the study of a defect (r²SCAN+rVV10, against HSE06's band edges) gives the point defect Sᵢ in In₈SbAs₇ (F4̄3m, no. 216) a ΔHf of the defect at EF = E_VBM + Eg/2 in its most favorable growth limit of 2.20 eV and an interstitial E_f at EF = Eg/2 (elemental chemical potential) of 1.13 eV. r²SCAN+rVV10 gives NaInS2 (R-3m) a calculated density of 4.07 g cm⁻³, a decomposition energy (negative if stable) of -82 meV atom⁻¹ and a cohesion energy of 3.60 eV atom⁻¹. DFT-HSE06 gives In₂S₃ (P6₁, no. 169) a calculated electronic band gap of 2.78 eV. In the lab, In2S3 (β, I41/amd) shows a band gap of 2.1 eV (indirect). DFT-HSE06 gives Ga₇Si₈AsO₂₈ (P1, no. 1) a calculated band gap with SOC of 4.72 eV. r²SCAN+rVV10 gives Sn₂P₂Se₆ (Pc, no. 7) a volume per atom of 26.2 Å³/atom. Measurements on Sn2P2Se6 (P21/c) find a volume of 25.23 Å³/atom (diffraction). DFT-r2SCAN gives Y2Fe5Ni3B2 (P6mm) a calculated density of 7.03 g cm⁻³, a decomposition energy (negative if stable) of 21 meV atom⁻¹, a cohesion energy of 5.11 eV atom⁻¹ and a total density of states (TDOS) at EF of 0.39 per eV per atom. DFT-r2SCAN gives the (001) surface of La17BiSc6O36 (P1) a γ_surf of 0.97 J/m2. r²SCAN+rVV10 gives the (011̄4) face of AlGeP (P3m1, no. 156) (remark: may be polar) a γ_surf of 1.21 J/m2.